Calculated properties

Task: estimate the HSE result for CsCu2PtCl8 (R-3).
Answer: calculated band-gap energy 0.00 eV

Task: estimate the HSE result for BaGaN (C2/m, monoclinic).
Answer: calculated band-gap energy 0.00 eV

Task: estimate the GW (G0W0@r2SCAN) result for 2H-Si.
Answer: calculated band-gap energy 1.15 eV
As measured, it has a band gap of 1.2 eV (4-layer polytype, optical transmission).

Q: What does HSE give for Ni2O(BO3) (Pnma, orthorhombic)?
A: The calculated band-gap energy is 1.43 eV.

Task: estimate the HSE result for Sr2OBrCl (C2/m).
Answer: calculated band-gap energy 4.85 eV

Task: estimate the HSE result for SrAgGe2O6 (C2/c, monoclinic).
Answer: calculated band-gap energy 1.97 eV

Task: estimate the r2SCAN+U result for CoTa2O6 (P321, trigonal).
Answer: calculated band-gap energy 3.12 eV
Experiment gives CoTa2O6 (P42/mnm) an optical gap of 3.22 eV (taking the gap as direct, at an unstated temperature, by diffuse reflectance, on a powder).

Q: What does HSE give for Ag3InF8 (P1, triclinic)?
A: The calculated band-gap energy is 0.85 eV.

Task: estimate the HSE result for CoAsO4 (Imma).
Answer: calculated band-gap energy 4.19 eV

Task: estimate the HSE result for CdS (Pmmn, orthorhombic).
Answer: calculated band-gap energy 2.20 eV
In experiments on CdS (wurtzite, zincblende), the band gap is 2.42 eV (300 K, direct).

Task: estimate the HSE result for Ba2TiVO6 (I4/mmm, tetragonal).
Answer: calculated band-gap energy 2.03 eV

Q: What does HSE give for CoIrSb6 (C2/m, monoclinic)?
A: The calculated band-gap energy is 0.46 eV.

Task: estimate the HSE result for PbNi2F9 (C2, monoclinic).
Answer: calculated band-gap energy 1.34 eV

Task: estimate the r²SCAN result for Ir4Ge5 (P2_1/m, monoclinic).
Answer: calculated band-gap energy 0.00 eV

Q: What does HSE give for Li4ScUO6 (C2, monoclinic)?
A: The calculated band-gap energy is 3.88 eV.

Task: estimate the HSE result for CaCu3Se3 (R-3).
Answer: calculated band-gap energy 0.00 eV